DFT results

compound; symmetry; system; theory; remark; result; experiment
thortveitite (scandium pyrosilicate); C2/m, monoclinic; Zn_Si center, substitution level 1/8; PBE0-1/3; -; "calculated widest gap near the Fermi level 3.837 eV; calculated gap between filled and empty levels 3.823 eV; net spin moment of the cell 2 μB; largest spin moment on one atom 0.849 μB"; -
Mg2BiVO6; Cmcm, orthorhombic; S_O center (4-fold site), substitution level 1/24; GGA-PBEsol; -; substitution energy 3.19 eV; -
Sn5Ge11; Cm; Bi substituting for Sn (site 1 of 5), 1 in 15; HSE06; doubtful; density of states within about 0.4 eV of the Fermi level 0.114 states/eV per atom; -
PtRh2S4; I41/amd; neutral Xe interstitial, 28-atom cell; OFR2; -; density of states within about 0.4 eV of the Fermi level 0.407 states/eV per atom; -
Ga3Al2As5; I-4m2; -; r²SCAN; -; "lattice constant a 4.014 Å; lattice constant c 28.30 Å; density 4.645 g/cm³; mean distance to the nearest neighbour 2.454 Å; shortest distance between two atoms 2.454 Å"; -
Sn3Ge12Si; P3m1; neutral Sn vacancy (site 3 of 3), 48-atom cell, from the pure elements; vdW-DF3-opt1; doubtful: it includes the strain energy of another functional's geometry; formation energy 1.56 eV; -
HfPdAs; P-62m, hexagonal; (10-10) facet, d_slab = 5.7 Å; rev-vdW-DF2; doubtful: it includes the strain energy of another functional's geometry; surface energy 1.72 J/m2; -
CoAl5; I4/mcm, tetragonal; -; HISS; -; density of states within about 0.4 eV of the Fermi level 0.225 states/eV per atom; -
Cs2SrSn2S4; C2/m; -; GGA-PBEsol; -; hole mass (harmonic mean over directions) 0.580 m_e; -
BeZn3O4; Pmn21, orthorhombic; -; DD-RSH-CAM; -; "calculated widest gap near the Fermi level 5.203 eV; calculated gap between filled and empty levels 5.203 eV"; -
CsTlZn2Sb2; P-3m1, trigonal; -; r²SCAN; -; "lattice constant a 4.537 Å; lattice constant c 11.08 Å"; -
Mn2Ga5; P4/mbm; Cr substituting for Mn, 1 in 12; GGA-PBEsol; -; "density of states within about 0.4 eV of the Fermi level 0.446 states/eV per atom; spin polarisation near the Fermi level -15.24 %; net spin moment of the cell 24.46 μB; largest spin moment on one atom 2.281 μB"; -
Sr2GeNAs; P21/m; -; HSE06; -; shortest distance between two atoms 1.848 Å; -
Y2ScInN4; Pmm2, orthorhombic; (100) facet, d_slab = 11.9 Å; vdW-DF3-opt2; -; calculated smallest direct gap 1.255 eV; -
Hf3NbN4; R-3m, rhombohedral; Ta_Nb center, substitution level 1/4; r2SCAN+SOC; -; substitution energy 0.25 eV; -
CsYTe2; Cmcm, orthorhombic; -; MACE-MPA-0 (machine-learned potential); -; volume 40.3 Å³/atom; -
SiBiSe3; R-3; Al substituting for Si, 1 in 6; HSE06+D3(BJ); doubtful: it includes the strain energy of another functional's geometry; substitution energy 0.11 eV; -
Tl3CdBi; P21/m; -; GGA-PBEsol; -; volume 28.0 Å³/atom; -
Cs2TeCl4Br2; I4/mmm, tetragonal; -; PET-OMAD-S (machine-learned potential); -; volume 33.0 Å³/atom; -
CaAu2Si2; -; (100) film, thickness ≈ 11 Å, Ag substituted for the outermost Au; PBEsol+D3; -; density of states within about 0.2 eV of the Fermi level 0.386 states/eV per atom; -
wolframite-type scandium orthoniobate; -; (110) facet, d_slab = 7.3 Å; LDA; -; calculated smallest direct gap 3.028 eV; bulk ScNbO4 (monoclinic wolframite-type, P2/c): band gap 4.8 eV (powder, UV-vis diffuse reflectance)
YAgIn5; P4/mmm, tetragonal; Zn_In center (12-fold site), substitution level 1/20; vdW-DF-cx; -; density of states within about 0.4 eV of the Fermi level 0.417 states/eV per atom; -
MgHg4Se5; I-4m2; (100) surface, 8.7 Å film; r²SCAN; -; "mean distance to the nearest neighbour 2.582 Å; distance between the film's outermost nuclei 7.119 Å; shortest distance between two atoms 2.522 Å"; -
Zn3Tl2Se6; R3; -; BEEF-vdW; -; volume 27.9 Å³/atom; -